Calculated properties

C₃₈H₃₀S₂ [#2]
functional: r2SCAN+rVV10
ΔHf: 0.0 eV/atom

antiperovskite La3InO [Pm-3m]
functional: r2SCAN+rVV10
ΔHf: -1.6 eV/atom

Ba₃In₂P₄ [#58]
functional: r2SCAN+rVV10
ΔHf: -1.0 eV/atom

YPdCu₄ [#187]
functional: r2SCAN meta-GGA
ΔHf: -0.3 eV/atom

Gd₃GaCl₃ [#221]
functional: r2SCAN+rVV10
ΔHf: -1.8 eV/atom

La4CoInSn [Cmcm]
functional: r2SCAN meta-GGA
ΔHf: -0.5 eV/atom

Ca₃Zn₄Sn₄ [#71]
functional: r2SCAN meta-GGA
ΔHf: -0.5 eV/atom

MnIrZn₂ [#139]
functional: r2SCAN meta-GGA
ΔHf: -0.3 eV/atom

RbAuH₄ [#15]
functional: r2SCAN meta-GGA
ΔHf: -0.2 eV/atom

CH₃O₃ [#14]
functional: r2SCAN+rVV10
ΔHf: -1.1 eV/atom
experiment: formation enthalpy = -1.056 eV/atom (298 K, combustion calorimetry)

CsMg(NH)(NH₂) [#62]
functional: r2SCAN meta-GGA
ΔHf: -0.6 eV/atom

CrMnFeAl [#160]
functional: r2SCAN meta-GGA
ΔHf: 0.0 eV/atom

Nd3FeGaS7 [P63]
functional: r2SCAN meta-GGA
ΔHf: -1.8 eV/atom

TaW [#12]
functional: r2SCAN meta-GGA
ΔHf: -0.1 eV/atom

Ra₂NpCmO₆ [#12]
functional: r2SCAN meta-GGA
ΔHf: -3.3 eV/atom

C₄H₁₂O₃P₂ [#15]
functional: r2SCAN+rVV10
ΔHf: -0.6 eV/atom